B7P3As2Sb2 in R3m, #160 by DFT (PBEsol) (remark: doubtful: the gap is so narrow that the bands may be crossed or inverted) → computed energy band gap 0.12 eV
NbAg2Au in I4/mmm, #139 by DFT (r2SCAN) → E_form 0.27 eV atom⁻¹
CsNaMg2As2 in P4mm, #99 by PBE0 → minimum optical phonon frequency ω_min at the Γ point (imaginary modes negative) 58.05 cm^-1
MoAu in Pmmn, #59 by PBEsol+DMFT → largest long-lived d-shell local moment in the paramagnetic state 0.102 μ_B, largest instantaneous d-electron local moment 1.769 μ_B, quasiparticle mass renormalisation 1.116
MgZr3C in Pm-3m, #221 by hybrid DFT (HSE06) → density of electronic states g(E) within roughly 0.2 eV on either side of the Fermi level 0.385 states/eV per atom, Voigt–Reuss–Hill shear modulus 96.62 GPa, Hill Young's modulus E_H 232.2 GPa, C11 279.9 GPa, C12 54.76 GPa, C44 87.25 GPa
TiP-type zirconium monoarsenide, applied [11-20]–[0001] shear of +3.6% by DFT (PBEsol) → electrical resistivity at 300 K 32.5 μΩ cm; vs expt.: unstrained ZrAs (P63/mmc): resistivity = 393 μΩ cm (powder, 300 K, four-lead)
Sn5C4Ge in I-4, #82 by DFT (PBEsol) → polycrystalline transverse sound velocity 3.246 km s⁻¹, Debye temperature from elastic wave velocities 409.1 K
Mg3PdZn2 in P4/mmm, #123 by PET-MAD-S 1.6 (machine-learned potential) → Voigt–Reuss–Hill shear modulus 30.58 GPa, Hill Young's modulus E_H 78.76 GPa, C11 77.29 GPa, C12 59.03 GPa, C13 51.82 GPa, C33 77.49 GPa
InAl3Sb2As2 in Cm, #8, biaxially strained by +0.8% in the (010) plane by DFT (r2SCAN) → V/N 27.7 Å^3/atom
MnCoZn4 in P4/mmm by DFT (PBEsol) → total magnetic moment per atom 0.42 μB/atom
Hg3SSe2 in P3m1, #156 by DFT (r2SCAN) → length of lattice vector a 4.310 Å, cell parameter along the c axis 21.17 Å, mass density 7.721 g/cm^3, mean nearest-neighbour distance 2.629 Å, d_min(Hg–first shell) 2.571 Å, longest Hg bond length in the first coordination shell 2.695 Å
Ba4In2AlGaO10 in Imm2 by DFT (PBEsol) → mean Al–neighbor distance (4 nearest neighbors) 1.772 Å
SrZnF5 in C2/c by DFT (r2SCAN) → V/N 15.8 Å^3/atom
Ba2Br5 in Ibam, #72, biaxially strained by -1.5% in the (001) plane by DFT (r2SCAN) → minimum optical phonon frequency ω_min at the Γ point (imaginary modes negative) 43.31 cm^-1
Sn5GeSi3C3 in P31m by DFT (PBEsol) → density of electronic states g(E) within roughly 0.4 eV on either side of the Fermi level 0.261 states/eV per atom, Voigt–Reuss–Hill shear modulus 36.54 GPa, Hill Young's modulus E_H 95.08 GPa, ω_max(Γ) of the simulation cell 539.1 cm^-1, E_mix (ref. Ge2SiC and Sn2SiC, both P3m1) 55.23 meV per atom, polycrystalline Poisson's ratio ν (Hill average) 0.301
PdAu2In in P4/mmm, #123 by PET-OMAD-S (machine-learned potential) → E_form -0.29 eV atom⁻¹
K2AlInTe4 in I-42m, #121 by hybrid DFT (HSE06) (remark: without LO-TO splitting) → highest Γ-point phonon frequency 309 cm^-1
TiIr7 in Fm-3m, #225, biaxially strained by +2% in the (001) plane by DFT (PBEsol) → V/N 14.4 Å^3/atom
Zn2SeTe in I-42d, #122 by r2SCANh → computed energy band gap 2.31 eV; vs expt.: ZnSe0.5Te0.5 (alloy, F-43m): band gap = 2.3 eV
BaSrSi8O18 in P312, #149 by SOGGA11 → electron effective mass m* 0.71 m0
NaCa2SbO in P4/mmm, #123 by DFT (PBEsol) (remark: without LO-TO splitting) → highest Γ-point phonon frequency 364 cm^-1
PbAg2S2 in P-3m1, #164 by hybrid DFT (HSE06) → computed min. direct gap 1.148 eV
La2Ni4ZnGe3 in P-4m2, on the lattice of La2Rh4ZnGe3 by DFT (r2SCAN) → minimum optical phonon frequency ω_min at the Γ point (imaginary modes negative) 55.58 cm^-1
CdAgCu in I4mm, #107 by hybrid DFT (HSE06) → E_form -0.01 eV atom⁻¹